SrIr2Si2 [I4/mmm] | r2SCAN | magnetic moment per atom: 0.00 μB/atom
Fe2Co3Si [Cmmm], (010) surface | r2SCAN | ΔE_ads(H2O) at the r²SCAN level: -0.53 eV | ΔE_ads(NH3) at the r²SCAN level: -0.86 eV | r2SCAN adsorption energy difference (H2O minus NH3): 0.328 eV
Sr3Fe3TaSi2O14 [P321] | r2SCAN | shear modulus G: 39 GPa | Young's modulus E: 103 GPa
La2Ag5Al5 [Pmmm] | PBEsol | magnetic moment per atom: 0.00 μB/atom
Ba15CdHf4Ti12O48 [Cm] | HSE06 | calculated VBM–CBM gap: 4.09 eV
CaMoO3(110) surface [Pnma] | r2SCAN+U | H adsorption energy at an anion site: -0.34 eV
Fe2Ir [I4/mmm] | r2SCAN | cell volume per atom: 13.0 Å3/atom
lithium chloride (LiCl) [P6_3mc] | HSE06+D3 | cell volume per atom: 19.3 Å3/atom; vs experimental value: LiCl (Fm-3m): volume 17.00 Å³/atom (diffraction)
WSi15F64(110) surface [P-43m] | r2SCAN+rVV10 | surface energy per unit area: 0.10 J m-2
CdSb2S4 [C2/m] | r2SCAN+rVV10 | B0: 27 GPa
MnAl4 [I4/m], (231) surface | r2SCAN | workfunction: 4.14 eV
LiCu6Au12 [R-3] | r2SCAN | mass density: 15.49 g/cm³ | decomposition energy ΔEd (compound minus competing phases): 24 meV per atom | cohesive energy: 3.57 eV per atom | total DOS at the Fermi energy: 0.26 per eV per atom
Cu2CdSnTe2S2 [Fmm2] | r2SCANh | formation energy per atom: -0.40 eV per atom
Y2OS2(011) surface [P2_1/c] | band alignment in G0W0 (on r2SCAN's bands) (remark: about 0.7 eV more on a face of like energy) | ionization energy (G0W0): 6.62 eV | one-shot GW electron affinity at the most stable facet: 2.54 eV
V2Ru [I4/mmm] | r2SCAN | mass density: 8.52 g/cm³ | decomposition energy ΔEd (compound minus competing phases): -10 meV per atom | cohesive energy: 5.59 eV per atom | total DOS at the Fermi energy: 0.67 per eV per atom
SrAuGa(502) surface [P2_13] | r2SCAN+rVV10 (remark: perhaps lowered by a distortion) | surface energy per unit area: 0.95 J m-2
TlIn7(AsF6)8 [R-3] | r2SCAN | magnetic moment per atom: 0.00 μB/atom
YNi4Al [Cmmm] | r2SCAN | magnetic moment per atom: 0.00 μB/atom
Cu3Au-type Ag3Au | r2SCAN | cell volume per atom: 17.3 Å3/atom
germanium(II) sulfide (GeS) [Cmcm] | r2SCAN+D4 | sliding barrier ΔE_slide: 4.58 meV/Å²
lithium tetrathioantimonate (Li3SbS4) [Pmn2_1] | HSE06+D3 | formation energy per atom: -0.99 eV per atom
Sc2TaN3(203) surface [Pnma] | r2SCAN | surface energy per unit area: 1.53 J m-2
LiCu7In8Te16 [I-4], (101) surface | r2SCAN (remark: may be polar) | surface energy per unit area: 0.42 J m-2
Ga2SbP [I-42d], (211) surface | r2SCAN | surface energy per unit area: 0.74 J m-2